YBi2InO6 (P21/c), holes; r²SCAN+SOC; Seebeck coefficient α for a doping density of 1e+18/cm³ at 900 K: 819 μV K⁻¹; Seebeck coefficient α for a doping density of 1e+19/cm³ at 900 K: 621 μV K⁻¹; Seebeck coefficient α for a doping density of 1e+20/cm³ at 900 K: 422 μV K⁻¹; Seebeck coefficient α for a doping density of 1e+21/cm³ at 900 K: 222 μV K⁻¹
SmVO4 (I41/amd); r2SCAN; low-frequency dielectric constant: 11 [experiment: static permittivity = 11.7 (polycrystal, 96% dense, microwave dielectric measurement)]
Bi2Sn2Te5 (P-3m1), holes; HSE06+SOC; Seebeck coefficient α for a doping density of 1e+18/cm³ at 900 K: 92 μV K⁻¹; Seebeck coefficient α for a doping density of 1e+19/cm³ at 900 K: 100 μV K⁻¹; Seebeck coefficient α for a doping density of 1e+20/cm³ at 900 K: 152 μV K⁻¹; Seebeck coefficient α for a doping density of 1e+21/cm³ at 900 K: 93 μV K⁻¹
Ca4As2Se (Fd-3m); r²SCAN+rVV10; root-mean-square displacement of Ca along one axis at 298 K: 0.121 Å; root-mean-square displacement of As along one axis at 298 K: 0.118 Å; root-mean-square displacement of Se along one axis at 298 K: 0.127 Å
In2SnSe (I-42d), at 600 K; r²SCAN+rVV10; Λ_median of heat-carrying phonons: 40 nm; median group velocity vg of the heat carriers: 1.7 km s⁻¹; median relaxation time τ of the heat carriers: 24 ps
Bi2MnS4 (Fd-3m); r²SCAN+rVV10; phonon free energy at 50 K: 29 meV atom⁻¹; phonon free energy at 100 K: 23 meV atom⁻¹; phonon free energy at 200 K: 1 meV atom⁻¹; phonon free energy at 298 K: -32 meV atom⁻¹; phonon free energy at 600 K: -177 meV atom⁻¹; phonon free energy at 1000 K: -429 meV atom⁻¹
RbNdW2O8 (C2/c), at 600 K; r2SCAN; lattice thermal conductivity along the a axis within a single 100 nm grain: 1.6 W/mK; lattice thermal conductivity along the b axis within a single 100 nm grain: 1.2 W/mK; κL ∥ c (within one 100 nm grain): 1.8 W/mK
Ba3SiS5 (I4/mcm); r²SCAN+rVV10; phonon free energy at 50 K: 35 meV atom⁻¹; phonon free energy at 100 K: 30 meV atom⁻¹; phonon free energy at 200 K: 9 meV atom⁻¹; phonon free energy at 298 K: -22 meV atom⁻¹; phonon free energy at 600 K: -160 meV atom⁻¹; phonon free energy at 1000 K: -401 meV atom⁻¹